DFT results

orthorhombic titanium orthosilicate (1 0 0) surface in Cmmm, 6.3 Å thick film by GGA-PBE => calculated energy gap 3.1 eV
Pt2Sn3 in P63/mmc, neutral H interstitial, 30-atom cell by r2SCAN meta-GGA => density of states within about 0.4 eV of the Fermi energy 0.274 states/eV per atom
monoclinic Hf2Ge3SiN8 in Pm by GGA-PBE => electron effective mass m* 0.34 m₀
hexagonal hafnium(IV) silicate (10-10) surface in P63mc, 5.1 Å thick film by MACE-MPA-0 (machine-learned potential) => surface energy σ 0.4 J/m^2
orthorhombic hafnium zirconium titanium oxide Hf2ZrTiO8 in Cmm2, neutral vacancy on the O sublattice (VO) (site 2 of 4), periodic cell with 24 atoms by GGA-PBE => mean radial displacement of the defect's first coordination shell (positive outward) 0.100 Å, largest displacement magnitude among host-lattice atoms 0.134 Å
Pb3HfZrTiO9 in Cm by SevenNet-0 (machine-learned potential) => V/N 14 Å3/atom
monoclinic BiIn2SbTe6 in Cm, nanosheet, thickness of 2 layers by PBE+D3(BJ) (remark: doubtful) => electron work function 4.9 eV
thortveitite (Sc2Si2O7) in C2/m, (110) surface, 10.3 Å film by DFT-LDA (remark: doubtful: it includes the strain energy of another functional's geometry) => surface energy σ 1.2 J/m^2
hexagonal yttrium(III) nitride in P63/mmc, neutral vacancy on the N sublattice (VN), periodic cell with 48 atoms by DFT-LDA => calculated widest band gap in the vicinity of the Fermi level 0.536 eV, calculated energy gap between occupied and unoccupied states 0.000 eV [experiment: undoped YN (Fm-3m): band gap = 1.5 eV]
monoclinic Co-Ni-Al compound CoNi2Al3 (0 1 0) surface in P21/m, 6.0 Å thick film by GGA-PBEsol => density of states within about 0.2 eV of the Fermi energy 0.577 states/eV per atom
trigonal ordered Hg0.5Zn0.5Te (11-20) surface in P3m1, 6.8 Å thick film by GGA-PBE => nearest-neighbor distance averaged over all atoms 2.680 Å, distance between the top and bottom atomic planes of the slab 5.045 Å, separation of the closest pair of atoms 2.613 Å
tetragonal Ta-Nb-W compound TaNbW3 (1 1 0) surface in I4mm, 4.6 Å thick film by GGA-PBE => electron work function 4.5 eV
monoclinic ordered Si0.25Ge0.75 in Cm by GGA-PBEsol => formation energy 0.1 eV/atom
Ga2SeS in P63mc, sheet, 2 layers by HSE06@PBE (remark: doubtful) => CBM depth below vacuum 3.9 eV
monoclinic In4AlP3SbAs in Pm by PET-MAD-S 1.6 (machine-learned potential) => arithmetic mean of the Voigt and Reuss shear moduli 28.26 GPa, Young's modulus E in the Hill approximation 73.26 GPa, highest zone-center phonon frequency of the computed cell 371.4 cm^-1, mixing energy relative to In4AlP3As2 and In4AlP3Sb2 in the R3m structure 4.757 meV atom⁻¹, ν (Hill average) 0.296, H_V (empirical estimate) 4.268 GPa
double perovskite Cs2AgInF6 in Fm-3m by GGA-PBEsol => V/N 18 Å3/atom
trigonal Cu-Al compound Cu2Al3 (0001) surface in P-3m1, 5.0 Å thick film by PW91 (remark: doubtful: it includes the strain energy of another functional's geometry) => surface energy σ 1.1 J/m^2
tetragonal ordered CdTe0.5S0.5 in P-4m2 by PBE+D3(BJ) => V/N 29 Å3/atom
zinc-blende BP in F-43m, (110) surface, 11.3 Å film by MACE-MPA-0 (machine-learned potential) => surface energy σ 1.7 J/m^2
HfWO4 in P4/mmm, (101) surface, 8.6 Å film by PET-OMat-S (machine-learned potential) => surface energy σ 1.1 J/m^2
orthorhombic ordered Zr0.5Ti0.5Si2 in Amm2 by optB88-vdW (remark: doubtful: it includes the strain energy of another functional's geometry) => formation energy -0.5 eV/atom
SiO2 in I-4, neutral O vacancy (site 1 of 2), 36-atom cell by HSE06@PBE => calculated widest band gap in the vicinity of the Fermi level 6.884 eV, calculated energy gap between occupied and unoccupied states 6.884 eV [experiment: undoped SiO2 (phase not stated): band gap = 8.95 eV]
rhombohedral indium gallium oxide InGaO3 in R3c by GGA-PBEsol => formation energy -1.8 eV/atom
PbSe in Cmcm by DFT-LDA => V/N 27 Å3/atom [experiment: PbSe (Fm-3m): volume = 28.45 Å³/atom (120 K, diffraction)]
trigonal La-Mg-In compound La2MgIn9 in P-3m1, neutral Mg-on-In antisite (MgIn) (next to 8 In, 3 La and 1 Mg), periodic cell with 36 atoms by GGA-PBE => density of states within about 0.4 eV of the Fermi energy 0.521 states/eV per atom
orthorhombic barium dichloride (0 0 1) surface, 9.4 Å thick film by r2SCAN meta-GGA => ionization potential 7.2 eV
Mg3Sn in P63/mmc, (0001) surface, 5.2 Å film by GGA-PBEsol => calculated energy gap 0.0 eV
orthorhombic disodium telluride (0 1 0) surface in Pnma, 4.8 Å thick film by GGA-PBE => surface energy σ 0.2 J/m^2
orthorhombic aluminum orthoniobate in Cmmm by revPBE => calculated energy gap 1.5 eV
monoclinic ordered In0.4Ga0.6P (0 1 0) surface in Cm, 8.0 Å thick film by HSE06@PBE => calculated smallest valence-to-conduction band gap at the same k-point 2.191 eV [experiment: In0.4Ga0.6P (alloy, F-43m): optical gap = 1.85 eV (continuous film 3-3.5 nm thick on GaP(111), made by In ion implantation and annealing, optical absorption edge extrapolation)]
wurtzite indium monoarsenide (10-10) surface in P63mc, 7.4 Å thick film by r²SCAN+rVV10 => CBM depth below vacuum 4.1 eV [experiment: InAs (F-43m): electron affinity = 4.9 eV]
trigonal titanium molybdenum nitride TiMoN2 in P-3m1 by GGA-PBEsol => density of states within about 0.2 eV of the Fermi energy 0.270 states/eV per atom, average v_F 3.698 10⁵ m/s, arithmetic mean of the Voigt and Reuss shear moduli 229.7 GPa, Young's modulus E in the Hill approximation 561.1 GPa, c11 562.0 GPa, c12 196.8 GPa